Within PBEsol, FeMn (Pm3̄m, No. 221) is found to have a density of states N(E) averaged over approximately E_F ± 0.2 eV of 1.067 states/eV per atom, a Fermi velocity averaged over the Fermi surface of 3.214 10⁵ m/s, a spin polarization around the Fermi energy of 55.03 % and a maximum atom-resolved spin moment of 1.549 μB.
Within PBE, Ag₃Al (Pm3̄m, No. 221) (remark: doubtful) is found to have an alloy formation energy referenced to the Fm3̄m phases of silver and aluminum of -46.84 meV per atom.
Within PBE, S_Se (6-fold site) in silver chromium diselenide (R3m, No. 160) (1 of 14 replaced) is found to have a total spin moment per cell of 21 μB and a maximum atom-resolved spin moment of 2.990 μB.
NbTa₂C₃ (P3̄m1, No. 164) was studied in PET-OMat-S (machine-learned potential), where its Hill shear modulus equals 174.1 GPa, its Hill-averaged Young's modulus equals 438.5 GPa, its elastic stiffness constant C11 equals 523.8 GPa, its elastic stiffness constant C12 equals 176.1 GPa, its elastic stiffness constant C13 equals 212.8 GPa and its elastic stiffness constant C33 equals 487.4 GPa.
Within PBE, Mg3BN3 (P63/mmc) is found to have a computed maximum gap around the Fermi energy of 1.361 eV and a computed energy gap between occupied and unoccupied states of 1.361 eV.
Within PET-OMat-S (machine-learned potential), neutral V_Na (site 1 of 2) in sodium peroxide (P6̄2m, No. 189) (36-site supercell, μ_Na at the Na-rich limit) is found to have an E_form of 2.29 eV.
Within HSE06@PBE, a (101̄0)-oriented surface of wurtzite zinc(II) sulfide (slab thickness = 9.8 Å) is found to have an ionization energy of 6.78 eV. When ZnS (phase not stated) is measured, the ionisation energy is 7.5 eV (photothreshold).
titanium monoselenide (P6₃/mmc, No. 194) was studied in PBEsol, where its unit-cell edge length a equals 3.358 Å, its unit-cell edge length c equals 6.754 Å, its calculated density equals 6.388 g cm⁻³, its mean NN distance equals 2.571 Å and its minimum interatomic distance equals 2.571 Å. Experimentally, it has a = 3.572, c = 6.205 Å (NiAs type).
Within PBE, a (010)-oriented surface of AlGa₂As₂Sb (Cm, No. 8) (slab thickness = 6.3 Å) is found to have a specific surface energy of 0.58 J/m2.
I_S in La₄Se₃S (Pm3̄m, No. 221) (1 of 4 replaced) was studied in PBE+D3 (remark: doubtful: it includes the strain energy of another functional's geometry), where its energy of substitution equals 1.78 eV.
Within TPSS, scandium aluminate (C2/m, No. 12) (remark: doubtful: it includes the strain energy of another functional's geometry) is found to have an enthalpy of formation of -3.28 eV atom⁻¹.
A (112̄0)-oriented surface of delta-tungsten mononitride (slab thickness = 8.5 Å) was studied in LDA+SOC, where its computed bandgap energy equals 0.00 eV.
Neutral V_P in CuPt-ordered In₂PAs (R3m, No. 160) (28 atoms per supercell) was studied in PBEsol, where its average displacement of first-nearest-neighbor atoms away from the defect site equals -0.244 Å and its maximum change in position of a host atom equals 0.780 Å.
Sn2Si3CGe4 (Cm) was studied in optB88-vdW, where its V/N equals 22.3 A^3/atom.
Neutral V_S (next to 1 Sn and 2 Zr) in SnZrS₂Se₂ (Pm, No. 6) (24-atom supercell, referenced to the pure elements) was studied in PBE+D3(BJ), where its E_form equals 1.85 eV.
Within PBE+D3, a (100)-oriented surface of PbSi₂C₃ (Imm2, No. 44) (slab thickness = 9.8 Å) is found to have an ionization energy of 5.03 eV.
A (111) film of NbZn3 (about 9 Å thick) was studied in PBE, where its density of states N(E) averaged over approximately E_F ± 0.2 eV equals 0.700 states/eV per atom.
Within LDA, Al₂NP (P3m1, No. 156) (remark: doubtful) is found to have a Hill shear modulus of 61.74 GPa, a Hill-averaged Young's modulus of 157.9 GPa, an elastic stiffness constant C11 of 195.8 GPa, an elastic stiffness constant C12 of 79.24 GPa, an elastic stiffness constant C13 of 65.90 GPa and an elastic stiffness constant C33 of 261.1 GPa.
Within MACE-MPA-0 (machine-learned potential), a (100)-oriented surface of TiZrSrBaO₆ (I4̄, No. 82) (slab thickness = 11.4 Å) is found to have a specific surface energy of 0.90 J/m2.
P substituting for S (site 1 of 3) in TaMoS3Se (P3m1) (1 in 12) was studied in PET-OMat-S (machine-learned potential) (remark: doubtful: it includes the strain energy of another functional's geometry), where its energy of substitution equals 1.85 eV.
A (112̄0)-oriented surface of Pb₂SSe (R3m, No. 160) (slab thickness = 4.2 Å) was studied in HSE06@PBE, where its computed direct band gap equals 2.422 eV. In the lab, bulk PbS0.5Se0.5 (alloy, Fm-3m) shows a band gap of 0.33 eV (300 K).
Within PBEsol, the (11-20) surface of InBNSb (R3m) (7.2 Å film) is found to have a workfunction of 4.45 eV.
Within HSE06@PBE, the (11-20) surface of CdHgS2 (P3m1) (4.2 Å film) is found to have a computed bandgap energy of 2.78 eV.
A 2D sheet of Sb₄S₃Se₃ (P2/m, No. 10) (2 monolayers) was studied in HSE06@PBE, where its computed direct band gap equals 0.680 eV. When Sb4S3Se3 (alloy, Pnma) is measured, the band gap is 1.33 eV (nanostructure, optical absorption).
A (112̄0)-oriented surface of SnPbSSe (R3m, No. 160) (slab thickness = 10.5 Å) was studied in HSE06, where its electron affinity equals 3.81 eV.
Within PBE, a neutral C vacancy in Ti2InC (P63/mmc) (32-atom cell) is found to have a density of states N(E) averaged over approximately E_F ± 0.4 eV of 0.469 states/eV per atom.
A 2D sheet of Bi₂SSeTe (R3m, No. 160) (1 monolayer) was studied in r2SCAN (remark: doubtful), where its ionization energy equals 6.18 eV.
WGeSi (I4mm, No. 107) was studied in PET-OMAD-S (machine-learned potential), where its bulk modulus B equals 200 GPa.
Within PBE, Sn₃Ba (P6₃/mmc, No. 194) (remark: doubtful: it includes the strain energy of another functional's geometry) is found to have an enthalpy of formation of -0.42 eV atom⁻¹. When it is measured, the formation enthalpy is -0.49 eV/atom (relative to gray tin).
Within PBEsol, neutral V_O in CuBa₂O₂Br (R3̄m, No. 166) (24-atom supercell, referenced to the pure elements) is found to have an E_form of 4.94 eV.
Within PBEsol, Au_Cu in Al₅Cu (Cmmm, No. 65) (1 of 6 replaced) is found to have an energy of substitution of -0.45 eV.
A 2D sheet of SnGeSeTe (Pmc2₁, No. 26) (3 monolayers) was studied in r2SCAN (remark: doubtful), where its electron affinity equals 3.51 eV.